{"formula": "orthorhombic V2B3", "sg": "Cmcm, orthorhombic", "xc": "r2SCAN", "bulk modulus [GPa]": 294}
{"formula": "Sr2Sb2O7 weberite", "xc": "r2SCAN", "bulk modulus [GPa]": 149}
{"formula": "ScTiRu2", "sg": "Fm-3m", "xc": "r2SCAN", "bulk modulus [GPa]": 191}
{"formula": "Gd2Ru2O7", "sg": "Fd-3m", "xc": "r2SCAN", "bulk modulus [GPa]": 206}
{"formula": "magnesiochromite (MgCr2O4)", "xc": "r2SCAN+U", "bulk modulus [GPa]": 187, "experiment": "bulk modulus 198.2 GPa (powder, synchrotron XRD in diamond-anvil cell to 10 GPa)"}
{"formula": "Mg4TeSe2S", "sg": "P-4m2", "xc": "r2SCAN", "bulk modulus [GPa]": 48}
{"formula": "monoclinic Ti5Ru", "sg": "C2/m, monoclinic", "xc": "r2SCAN", "bulk modulus [GPa]": 140}
{"formula": "monoclinic Ag2Ga2TeSe3", "sg": "C2, monoclinic", "xc": "r2SCAN", "bulk modulus [GPa]": 54}
{"formula": "tetragonal SiO2", "sg": "I-42d, tetragonal", "xc": "r2SCAN", "bulk modulus [GPa]": 26, "experiment": "SiO2 (amorphous, fused quartz): bulk modulus 36.4 GPa (ultrasonic)"}
{"formula": "Al6C3N2", "sg": "R-3m", "xc": "r2SCAN", "bulk modulus [GPa]": 187}
{"formula": "orthorhombic BaAg2SiS4", "sg": "I222, orthorhombic", "xc": "r2SCAN", "bulk modulus [GPa]": 45}
{"formula": "orthorhombic Fe6GaAl5", "sg": "Cmmm, orthorhombic", "xc": "r2SCAN", "bulk modulus [GPa]": 140}
{"formula": "orthorhombic Ca2LaGa4", "sg": "Immm, orthorhombic", "xc": "r2SCAN", "bulk modulus [GPa]": 51}
{"formula": "tetragonal Sr2ZnAl7", "sg": "P-4m2, tetragonal", "xc": "r2SCAN", "bulk modulus [GPa]": 58}
{"formula": "HgSbAs", "sg": "R3m", "xc": "r2SCAN+rVV10", "bulk modulus [GPa]": 19}
{"formula": "orthorhombic Ca2FeO4", "sg": "Cmce, orthorhombic", "xc": "r2SCAN", "bulk modulus [GPa]": 136}
{"formula": "tetragonal PaSb2", "sg": "P4/nmm, tetragonal", "xc": "r2SCAN+rVV10", "bulk modulus [GPa]": 84}
{"formula": "orthorhombic ScVO3", "sg": "Ibca, orthorhombic", "xc": "r2SCAN", "bulk modulus [GPa]": 197}
{"formula": "orthorhombic CsZnScTe3", "sg": "Cmcm, orthorhombic", "xc": "r2SCAN+rVV10", "bulk modulus [GPa]": 25}
{"formula": "trigonal Y9In3O2", "sg": "P-3m1, trigonal", "xc": "r2SCAN", "bulk modulus [GPa]": 72}
{"formula": "L12 TaCo3", "xc": "r2SCAN", "bulk modulus [GPa]": 251}
{"formula": "monoclinic SnS2", "sg": "P2_1/c, monoclinic", "xc": "r2SCAN+rVV10", "bulk modulus [GPa]": 11, "experiment": "SnS2 (P-3m1): bulk modulus 27.9 GPa"}
{"formula": "monoclinic Y6P5", "sg": "C2/m, monoclinic", "xc": "r2SCAN", "bulk modulus [GPa]": 78}
{"formula": "rhombohedral Bi2Se3", "sg": "R-3m, rhombohedral", "xc": "r2SCAN+rVV10", "bulk modulus [GPa]": 34, "experiment": "bulk modulus 32.9 GPa (powder, equation-of-state fit)"}
{"formula": "tetragonal Ba3TaNb4O15", "sg": "P4/mbm, tetragonal", "xc": "r2SCAN", "bulk modulus [GPa]": 170}
{"formula": "hexagonal In2AlN3", "sg": "P6_3mc, hexagonal", "xc": "r2SCAN", "bulk modulus [GPa]": 158}
{"formula": "tetragonal ScMn4Ga4Al4", "sg": "I4/mmm, tetragonal", "xc": "r2SCAN", "bulk modulus [GPa]": 93}
{"formula": "D03 Ti3Nb", "xc": "r2SCAN", "bulk modulus [GPa]": 118}
{"formula": "Co4ZnSi3", "sg": "R3", "xc": "r2SCAN", "bulk modulus [GPa]": 212}
{"formula": "Tb2SbO2", "sg": "I4/mmm", "xc": "r2SCAN", "bulk modulus [GPa]": 81}
{"formula": "hexagonal Ca3AsP2", "sg": "P-62m, hexagonal", "xc": "r2SCAN+rVV10", "bulk modulus [GPa]": 56}
{"formula": "cubic perovskite SrFeO3", "sg": "Pm-3m", "xc": "r2SCAN", "bulk modulus [GPa]": 156, "experiment": "bulk modulus 146 GPa"}